Crystal & Symmetry & Case & Functional & Remark & Result & measured \\
\hline
MgZn$_{4}$S$_{4}$Se & R3m & (11-20) facet, 3.9 Å film & PBE & - & mean distance to the nearest neighbour 2.293 Å; distance between the film's outermost nuclei 2.806 Å; shortest distance between two atoms 2.262 Å & - \\
Rb$_{2}$Al$_{2}$As$_{2}$O$_{7}$ & Imm2 & N dopant on an O site ($\mathrm{N_{O}}$) (3-fold site), 7.14% N & HSE06@PBE & doubtful: differences from other cells or methods may come from unequal k-meshes, smearings or other settings & largest spin moment on one atom 0.278 μB & - \\
Ti$_{3}$VWSi$_{3}$ & P6$_{3}$22 & - & PBE & - & formation energy -0.67 eV per atom & - \\
GaAl$_{5}$As$_{2}$P$_{4}$ & Cm & Te dopant on a P site ($\mathrm{Te_{P}}$) (site 2 of 4), 1 in 12 & revPBE & - & density of states within about 0.4 eV of the Fermi level 0.202 states/eV per atom & - \\
monoclinic GaAlO$_{3}$ & - & (100) facet, 17.7 Å film & PBE+D3(BJ) & - & ionization potential 6.84 eV & - \\
Tl$_{2}$O & - & N dopant on an O site ($\mathrm{N_{O}}$) in a sheet, 11.1% N & PBEsol & - & theoretical gap between filled and empty levels 0.086 eV & - \\
monoclinic HfO$_{2}$ & P2$_{1}$/c & (010) facet, 10.3 Å film & HSE06 & doubtful: the cell's symmetry or starting geometry may have kept it from a lower structure & theoretical smallest direct gap 2.952 eV & bulk HfO2 (monoclinic, P21/c): smallest direct gap 5.61 eV (powder, 300 K, diffuse reflectance) \\
ZrNbCN & P4/mmm & neutral C monovacancy ($\mathrm{V_{C}}$), 32-atom cell, from the pure elements & r2SCAN & - & formation energy 0.48 eV & - \\
tavorite-type FeSO$_{4}$F & C2/c & - & PBE & not the ground state & net magnetic moment 0.71 μB per atom & - \\
Ga2PAs & Pmc21 & (110) surface, 6.9 Å film & PW91 & doubtful: it includes the strain energy of another functional's geometry & surface energy 0.54 J/m² & - \\
C14 ZrMn2 & P63/mmc & (10-10) surface, 4.2 Å film & PBEsol & - & mean distance to the nearest neighbour 2.447 Å; distance between the film's outermost nuclei 3.234 Å; shortest distance between two atoms 2.191 Å & - \\
alpha-TiNBr & Pmmn & - & LDA & - & volume 17.3 Å³ per atom & volume 18.26 Å³/atom (diffraction) \\